Computed values

Li8SiGeO8 [No. 38], +0.5% uniaxial deformation along [010]; r2SCAN; theoretical minimum direct energy gap 5.091 eV
YTaSe4 [C2/c]; r2SCAN; theoretical minimum direct energy gap 0.611 eV
In2Hf2O7 [C2/m]; HSE06@PBE; theoretical minimum direct energy gap 4.253 eV
B1 CsCl, +1% uniaxial deformation along [110]; HSE06; theoretical minimum direct energy gap 6.315 eV; vs lab value: unstrained CsCl (Pm-3m): band gap 8.3 eV
Zn3Ga2O6 [No. 160], +4.5% [11-20]/[1-100] shear strain; LDA; theoretical minimum direct energy gap 0.709 eV
Ga4AlBN6 [No. 156]; mBJ; theoretical minimum direct energy gap 3.439 eV
wurtzite AlN [No. 186]; HSE03; theoretical minimum direct energy gap 5.304 eV; vs lab value: band gap 6.1 eV (direct)
Ba2InGaO4F2 [I4/mmm]; PBE; theoretical minimum direct energy gap 1.580 eV
neighborite (NaMgF3), (001) plane strained biaxially by +2.25%; PBEsol0; theoretical minimum direct energy gap 9.799 eV
SrHF [No. 216], (001) plane strained biaxially by -0.75%; HSE06@PBE; theoretical minimum direct energy gap 5.941 eV
PbZrO3 [Amm2], +0.8% biaxial strain in the (010) plane; GLLB-SC; theoretical minimum direct energy gap 5.049 eV
GaAlAs2 [No. 160]; HSE06; theoretical minimum direct energy gap 1.904 eV